First-principles data

With r2SCAN-L, we obtain for Al12AuPtSr2 (I4/mmm, No. 139) a density of states within about 0.4 eV of the Fermi level of 0.246 states/eV per atom and an energy of mixing from SrPtAl6 and SrAuAl6 in the P4/mmm structure of -7.142 meV/atom. With r2SCAN meta-GGA, we obtain for a Si substitutional on C in CHf2Pb (P6_3/mmc, No. 194) (1 out of 8) a substitution energy of 2.5 eV. With HSE06 hybrid DFT, we obtain for a Hf substitutional on Y in InN8Sc5Y2 (C2/m, No. 12) (1 out of 6) a theoretical widest gap near the Fermi level of 1.234 eV and a theoretical gap between filled and empty levels of 0.000 eV. Calculations on the (10-10) surface plane of Mn5Rh (P-62m, No. 189) (15.1-Å-thick slab) with OFR2 yield a density of states within about 0.2 eV of the Fermi level of 1.270 states/eV per atom. With PET-MAD-S 1.6 (machine-learned potential), we obtain for neutral Sb on the S site in Ba4S2Sb (P2_1/m, No. 11) (28-atom host supercell, chemical potentials taken from the elemental phases) a defect formation energy of 1.7 eV. Calculations on the (110) surface of TiV2Mo (Fm-3m) (6.5 Å film) with r2SCAN meta-GGA yield a surface energy of 2.5 J/m2. Calculations on a Zn substitutional on Ga in GaMo3Se3 (P6_3/m, No. 176) (1 out of 4) with DFT-LDA (remark: doubtful: it includes the strain energy of another functional's geometry) yield a substitution energy of 0.6 eV. With r2SCAN+D3(BJ)-ATM, we obtain for MoNbSe6W (Cm, No. 8) an energy of formation of -0.8 eV/atom. With HSE06+D3(BJ), we obtain for a two-dimensional crystal of AtNTh (P4/nmm, No. 129) (1L) a theoretical smallest direct gap of 3.730 eV and a hole mass (harmonic mean over directions) of 0.392 m_e. With r2SCAN+SOC, we obtain for Mg2Pd4Sn3 (C2/m, No. 12) a density of states within about 0.2 eV of the Fermi level of 0.339 states/eV per atom. With HISS+SOC, we obtain for the (001) surface of TiTe (Pnma) (10.0 Å film) a theoretical band gap of 0.0 eV. When GeS0.5Se0.5 (alloy, Pnma) is measured, the band gap is 1.38 eV (polarised absorption and photoreflectance). With r2SCAN meta-GGA, we obtain for ordered GeS0.5Se0.5 (Cm, No. 8) a theoretical widest gap near the Fermi level of 0.325 eV and a theoretical gap between filled and empty levels of 0.325 eV.